DFT results

sX-LDA predicts that CuAgAl2S3Te (Cm) has a computed energy band gap of 1.63 eV. PBEsol gives V2O5 (Pbam) (+1.5% shear strain between [010] and [001]) (remark: doubtful: it relaxed to a cell whose proportions differ from the given one's by over 8%) a computed energy band gap of 1.17 eV. In experiments on unstrained V2O5 (Pmmn), the band gap is 2.2 eV. HSE06+D3 gives Al2TeSe4 (C2/m, #12) a computed energy band gap of 2.09 eV. AM05 gives Cs3RbOBr2 (Immm, #71) a computed energy band gap of 0.72 eV. PBEsol+D3(BJ) predicts that C4H3BrN2 (P2_1/c, #14) has a computed energy band gap of 2.90 eV. HSE06 predicts that SrSnS3 (Pm-3m, #221) has a computed energy band gap of 0.00 eV. CAM-B3LYP predicts that CuNb13O33 (C2/m, #12) (biaxial ε_∥ = +4.5%, (100) plane) (remark: doubtful: the k-mesh, or the interpolation on it, may be too coarse) has a computed energy band gap of 5.90 eV. optB88-vdW gives C14 Mo2Co3Si a computed energy band gap of 0.00 eV. HSEsol gives HfRh4In2Si (P4/mmm, #123) (biaxial ε_∥ = +2%, (001) plane) a computed energy band gap of 0.00 eV. WC gives B2 CoFe (Pm-3m, #221) (ε_[001] = -0.8%, uniaxial) a computed energy band gap of 0.00 eV. Experimentally, unstrained CoFe (phase not stated) has a band gap of 0 eV (metallic, no gap). SCAN+rVV10 gives ZrTe5 (Cmcm, #63) (biaxial ε_∥ = -3%, (001) plane) a computed energy band gap of 0.00 eV. Measurements on unstrained ZrTe5 (orthorhombic Cmcm) find a band gap of 0.01 eV (single crystal, 2 K, magneto-optical transmission). r2SCAN predicts that ordered In0.25Al0.75As (Fmm2, #42) has a computed energy band gap of 1.85 eV. WC gives Ta4Mo (R-3m, #166) a computed energy band gap of 0.00 eV. HSE06 gives NaBe4P3 (R-3m, #166) a computed energy band gap of 1.47 eV. PBEsol gives CdPdPtGe2 (I-4m2) a computed energy band gap of 0.00 eV. mBEEF gives Co5B2 (Cmmm, #65) a computed energy band gap of 0.00 eV.